Simulation summary

crystal  symmetry  system  theory  remark  result  measured
Sc-Fe-Pd compound Sc2FePd  P4/mmm  -  r2SCAN meta-GGA  -  density of electronic states g(E) within roughly 0.2 eV on either side of the Fermi level 0.235 states/eV per atom; average electron speed at the Fermi level 5.804 10⁵ m/s  -
Mg-Al compound MgAl3  Pm-3m  -  r2SCAN meta-GGA  -  density of electronic states g(E) within roughly 0.2 eV on either side of the Fermi level 0.313 states/eV per atom; Drude plasma energy ħω_p averaged over directions 9.665 eV; (ρλ)_avg over directions 7.327 10⁻¹⁶ Ω m²  -
Sc3SnO  Pm-3m  -  GGA-PBEsol  -  density of electronic states g(E) within roughly 0.2 eV on either side of the Fermi level 0.950 states/eV per atom; GH 38.33 GPa; VRH-averaged elastic modulus E 103.0 GPa; c11 145.3 GPa; c12 91.53 GPa; c44 48.63 GPa  -
RhRu  Pm-3m  -  rVV10  -  density of electronic states g(E) within roughly 0.2 eV on either side of the Fermi level 1.890 states/eV per atom; average electron speed at the Fermi level 3.196 10⁵ m/s; spin polarisation in the vicinity of the Fermi level -26.49 %; highest spin magnetic moment among all atomic sites 0.573 Bohr magnetons  -
V-Rh-Zn compound VRhZn  P4/nmm  -  optB88-vdW  doubtful: the average over energy may be far from the value at the Fermi level itself, and can even change the other way  density of electronic states g(E) within roughly 0.2 eV on either side of the Fermi level 0.684 states/eV per atom  -
lanthanum nickel zinc silicide La2NiZnSi2  Pmm2  using the Y2NiZnSi2 cell parameters  r²SCAN+rVV10  -  density of electronic states g(E) within roughly 0.2 eV on either side of the Fermi level 0.590 states/eV per atom  -
Sr-Mg-Cu compound SrMg2Cu  R3m  -  v2-sregTM  -  density of electronic states g(E) within roughly 0.2 eV on either side of the Fermi level 0.667 states/eV per atom; average electron speed at the Fermi level 5.603 10⁵ m/s  -
Y-Hf-Ru-Ag compound YHfRuAg  P4mm  -  DFT-LDA  -  density of electronic states g(E) within roughly 0.2 eV on either side of the Fermi level 0.695 states/eV per atom; average electron speed at the Fermi level 4.181 10⁵ m/s  -
Y-Ru-In compound YRuIn5  P4/mmm  -  WC  -  density of electronic states g(E) within roughly 0.2 eV on either side of the Fermi level 0.393 states/eV per atom  -
Heusler NbCo2Sn  -  -  MS2  -  density of electronic states g(E) within roughly 0.2 eV on either side of the Fermi level 0.418 states/eV per atom; average electron speed at the Fermi level 3.354 10⁵ m/s; spin polarisation in the vicinity of the Fermi level 86.66 %; highest spin magnetic moment among all atomic sites 1.323 Bohr magnetons  -
nickel disulphide (NiS2)  P-3m1  using the NiSe2 cell parameters  r²SCAN+rVV10  -  density of electronic states g(E) within roughly 0.2 eV on either side of the Fermi level 0.492 states/eV per atom; average electron speed at the Fermi level 3.187 10⁵ m/s  -
Hf-Zn-Al compound HfZnAl2  I4/mmm  using the TaZnAl2 cell parameters  HSE06 hybrid DFT  -  density of electronic states g(E) within roughly 0.2 eV on either side of the Fermi level 0.477 states/eV per atom; average electron speed at the Fermi level 6.201 10⁵ m/s  -
SrY2P  R-3m  -  DFT-LDA  -  density of electronic states g(E) within roughly 0.2 eV on either side of the Fermi level 1.070 states/eV per atom; average electron speed at the Fermi level 2.308 10⁵ m/s  -
Ca-La-In compound CaLaIn4  Imm2  -  r2SCAN meta-GGA  -  density of electronic states g(E) within roughly 0.2 eV on either side of the Fermi level 0.511 states/eV per atom  -
Si2CGe  P-4m2  -1.5% [100] uniaxial strain, lateral dimensions fixed  WC  -  density of electronic states g(E) within roughly 0.2 eV on either side of the Fermi level 0.110 states/eV per atom  -
Cu3Au-type Mn3Ge  -  -  DFT-LDA  -  density of electronic states g(E) within roughly 0.2 eV on either side of the Fermi level 1.469 states/eV per atom; average electron speed at the Fermi level 1.357 10⁵ m/s; spin polarisation in the vicinity of the Fermi level -32.80 %; highest spin magnetic moment among all atomic sites 2.282 Bohr magnetons  ordered moment = 0.87 μB (powder, for Mn, saturation magnetisation per Mn)
ZnLa3O  Pm-3m  on the lattice of MgLa3O  PBEsol+SOC  doubtful  density of electronic states g(E) within roughly 0.2 eV on either side of the Fermi level 0.732 states/eV per atom  -
Ta4W5  P-3m1  -  GGA-PBEsol  -  density of electronic states g(E) within roughly 0.2 eV on either side of the Fermi level 0.606 states/eV per atom  -
Zr-Au compound ZrAu2  I4/mmm  -  rev-vdW-DF2  -  density of electronic states g(E) within roughly 0.2 eV on either side of the Fermi level 0.555 states/eV per atom; average electron speed at the Fermi level 2.525 10⁵ m/s  -
Mo-Ag compound MoAg  Amm2  -  vdW-DF-cx  -  density of electronic states g(E) within roughly 0.2 eV on either side of the Fermi level 0.664 states/eV per atom  -
Lu-Hf-Pd compound Lu3HfPd4  Cm  +1.6% [001] uniaxial strain, lateral dimensions fixed  GGA-PBEsol  -  density of electronic states g(E) within roughly 0.2 eV on either side of the Fermi level 0.584 states/eV per atom; ΔE vs. the undeformed cell 2.722 meV atom⁻¹; uniaxial stress (tension positive) 2.639 GPa  -
yttrium copper phosphide YCu3P2  P-3m1  -  PBEsol+SOC  -  density of electronic states g(E) within roughly 0.2 eV on either side of the Fermi level 0.088 states/eV per atom  -
Sr-Cu-In compound Sr2Cu2In  Immm  -  optB86b-vdW  -  density of electronic states g(E) within roughly 0.2 eV on either side of the Fermi level 0.547 states/eV per atom  -
α-Ti  P63/mmc  +5.4% shear strain between [0001] and [11-20]  BEEF-vdW  -  density of electronic states g(E) within roughly 0.2 eV on either side of the Fermi level 1.199 states/eV per atom; average electron speed at the Fermi level 2.551 10⁵ m/s; ΔE vs. the undeformed cell 7.480 meV atom⁻¹; shear stress τ 2.350 GPa  -
Ti-Co-Al compound TiCo3Al2  P4/mmm  -  GGA-PBEsol  -  density of electronic states g(E) within roughly 0.2 eV on either side of the Fermi level 0.604 states/eV per atom; spin polarisation in the vicinity of the Fermi level 17.80 %; highest spin magnetic moment among all atomic sites 0.377 Bohr magnetons  -
Co2FeAl  Fm-3m  -3.6% uniaxial strain along [001], other dimensions held  r2SCAN meta-GGA  -  density of electronic states g(E) within roughly 0.2 eV on either side of the Fermi level 0.228 states/eV per atom; average electron speed at the Fermi level 7.012 10⁵ m/s; spin polarisation in the vicinity of the Fermi level 60.85 %; highest spin magnetic moment among all atomic sites 2.917 Bohr magnetons; ΔE vs. the undeformed cell 14.83 meV atom⁻¹; uniaxial stress (tension positive) -12.53 GPa  CoFe0.5Al0.5 (Pm-3m): ordered moment = 2.68 μB (film, 10 nm, for Fe, 300 K, XMCD sum rules)
Ni8SnGe  C2/m  on the lattice of Pd8SnGe  HSE06 hybrid DFT  -  density of electronic states g(E) within roughly 0.2 eV on either side of the Fermi level 0.389 states/eV per atom; spin polarisation in the vicinity of the Fermi level -14.75 %; highest spin magnetic moment among all atomic sites 1.013 Bohr magnetons  -
Y2NiZnSi2  Pmm2  -  AM05  -  density of electronic states g(E) within roughly 0.2 eV on either side of the Fermi level 0.669 states/eV per atom  -
Ag2AsS3  Imm2  (100) in-plane biaxial strain of -4.5%  optB88-vdW  doubtful: the average over energy may be far from the value at the Fermi level itself, and can even change the other way  density of electronic states g(E) within roughly 0.2 eV on either side of the Fermi level 0.837 states/eV per atom  -
Y-Au-Cu compound YAuCu  I4mm  -  HSE12s  -  density of electronic states g(E) within roughly 0.2 eV on either side of the Fermi level 0.319 states/eV per atom; average electron speed at the Fermi level 6.793 10⁵ m/s  -
Ta-Mo-Zn-Pt compound TaMoZnPt  Pmmm  -  GGA-PBEsol  -  density of electronic states g(E) within roughly 0.2 eV on either side of the Fermi level 0.751 states/eV per atom; average electron speed at the Fermi level 3.938 10⁵ m/s; GH 74.61 GPa; VRH-averaged elastic modulus E 201.8 GPa; Drude plasma energy ħω_p averaged over directions 5.264 eV; (ρλ)_avg over directions 8.800 10⁻¹⁶ Ω m²  -
Sr-La-Ru-Sn compound SrLaRu2Sn2  P4mm  -  r²SCAN+SOC  -  density of electronic states g(E) within roughly 0.2 eV on either side of the Fermi level 0.724 states/eV per atom  -